Calculated properties

crystal, space group, system, measured, theory, volume [Å³/atom]
Y2TaNbPb2, No. 115, -, -, SCAN, 24.2
Al5P3As2, C2, -, -, PET-MAD-S 1.6 (machine-learned potential), 21.4
Sr6ZnAl, No. 69, -, -, DFT-r2SCAN, 42.7
InGa6As6Sb, No. 160, under an applied pressure of 2 GPa, -, PET-OMat-S (machine-learned potential), 24.7
AgSbO, No. 62, -, -, DFT-PBEsol, 20.4
NpBr3, No. 176, "(0001) biaxial strain, ε = +1.6%", unstrained NpBr3 (P63/m): volume = 29.73 Å³/atom (diffraction), DFT-PBEsol, 29.0
FePtCo14, Amm2, -, -, EAM (force field), 11.3
hexagonal ZrO, No. 189, -, ZrO (Fm-3m): volume = 12.33 Å³/atom (diffraction), DFT-PBEsol, 12.6